DFT results

RPBE+D3 run on Ga2O3, film, in (100) orientation,, about 12 Å thick, with Al for the outermost Ga finished: ionization potential = 6.61 eV
SCAN run on GaAl4Sb5 (Imm2), neutral Sb interstitial, 30-atom cell, from the pure elements (remark: doubtful: it includes the strain energy of another functional's geometry) finished: formation energy = 3.21 eV
DFT-r2SCAN run on Ga2AlP2Sb (P3m1), S_P (next to 1 Al and 3 Ga), 1 in 8 (remark: doubtful: it includes the strain energy of another functional's geometry) finished: substitution energy = 0.32 eV
DFT-r2SCAN run on Fe2CoPt (Immm) finished: net magnetic moment = 2.08 μB per atom
rev-vdW-DF2 run on InGaS2 (R3m), two-dimensional (2D) nanosheet, 3 layers (remark: doubtful) finished: ionization potential = 6.49 eV
DFT-r2SCAN run on CoSn2 (I4/mcm) finished: density of states within about 0.2 eV of the Fermi level = 0.446 states/eV per atom
DFT-PBEsol run on BaSrCuO3 (0 1 0) surface (Imm2), 8.1 Å film finished: ionization potential = 3.39 eV
MACE-MPA-0 (machine-learned potential) run on pyrite PtP2 (0 0 1) surface, 8.6 Å film finished: surface energy = 1.25 J/m²
PET-OMat-S (machine-learned potential) run on Cs5AgSe3 (P31m), neutral Se vacancy, 27-atom cell, from the pure elements finished: formation energy = 2.63 eV
DFT-PBE run on In4Br3Cl, sheet (remark: doubtful) finished: electron affinity = 2.57 eV
PBE+D3(BJ) run on Sn3S2Se4 (C2/m), sheet, 1 layer (remark: doubtful) finished: mean electron effective mass = 0.34 electron masses
DFT-r2SCAN run on AgCuSn (0 0 1) surface (I4/mmm), 12.6 Å film finished: work function = 4.37 eV
DFT (LDA) run on Pb2SSe (Pmn21), (100) surface, 8.6 Å film finished: electron affinity = 3.85 eV
DFT-PBE run on CoNiAl2 (0 0 1) surface (P2_1), 13.7 Å film finished: work function = 4.46 eV
DFT (LDA) run on ZrTaC2 (P4/mmm) (remark: doubtful) finished: density of states within about 0.4 eV of the Fermi level = 0.292 states/eV per atom
DFT (LDA) run on Hf3Co2RuB3 (Amm2) finished: volume = 11.6 Å³ per atom
SevenNet-l3i5 (machine-learned potential) run on Au2Ag5PdIn2 (Pm) finished: formation energy = -0.04 eV per atom
HSEsol run on SnGeSe2, two-dimensional (2D) nanosheet (remark: doubtful) finished: electron affinity = 3.72 eV
DFT-PBEsol run on MgCd5O6 (C2) finished: volume = 15.5 Å³ per atom
DFT-PBEsol run on Ti2Ga, film, in (10-10) orientation,, about 8 Å thick, with Ag for the outermost Ga finished: density of states within about 0.2 eV of the Fermi level = 1.452 states/eV per atom
PET-MAD-S 1.6 (machine-learned potential) run on TaNbC2 (R-3m) finished: formation energy = -0.72 eV per atom
DFT-PBE run on β-Si3N4, V_Si×, 28-atom cell, Si-rich finished: formation energy = 11.30 eV
PET-OMat-S (machine-learned potential) run on TaNbS4, two-dimensional (2D) nanosheet (remark: doubtful: the cell and its end members may not have kept one structure) finished: energy of mixing from TaS2 and NbS2 as such sheets = -4.541 meV/atom
r2SCAN+SOC run on Hf2ZrMoPb2 (0 0 1) surface (Immm), 22.7 Å film finished: computed band gap = 0.00 eV
DFT-PBEsol run on LaAlO3 (Imma) finished: formation energy = -3.45 eV per atom [measured: La2Al2O6 (R-3c): formation enthalpy -3588 kJ/mol, or -3.7185 eV/atom (298 K)]
DFT (LDA) run on alpha-GeSe (Pnma), two-dimensional (2D) nanosheet, 2 layers finished: electron affinity = 3.80 eV [measured: GeSe (Pnma): electron affinity 4.27 eV (ionisation energy less the band gap)]
DFT-PBEsol run on Cs2AgBiIBr5 (I4mm) finished: density = 5.081 g/cm³, mean distance to the nearest neighbour = 3.021 Å, lattice constant a = 7.939 Å, lattice constant c = 11.50 Å, mean distance from Br to its 2 nearest neighbours = 2.806 Å, mean distance from I to its 2 nearest neighbours = 2.953 Å
PET-MAD-S 1.6 (machine-learned potential) run on GaAlB2N4 (P3m1) finished: elastic constant C44 = 125.4 GPa, Poisson's ratio (Hill average) = 0.273, Vickers hardness (empirical estimate) = 21.22 GPa, longitudinal speed of sound in a polycrystal = 10.22 km/s, transverse speed of sound in a polycrystal = 5.709 km/s, elastic Debye temperature = 931.0 K
DFT-PBEsol run on La2O3 (P6/mmm), N substituting for O, under +2% of biaxial strain in the (0001) plane, 1 in 18 finished: net spin moment of the cell = 1 μB
DFT-PBEsol run on A15 V3Si (Pm-3n) (remark: doubtful) finished: density of states within about 0.4 eV of the Fermi level = 1.181 states/eV per atom
PBE+D3(BJ) run on β-GaS finished: hole mass (harmonic mean over directions) = 0.408 m_e
MACE-MPA-0 (machine-learned potential) run on Mg2SnSiO6 (R3) finished: volume = 10.4 Å³ per atom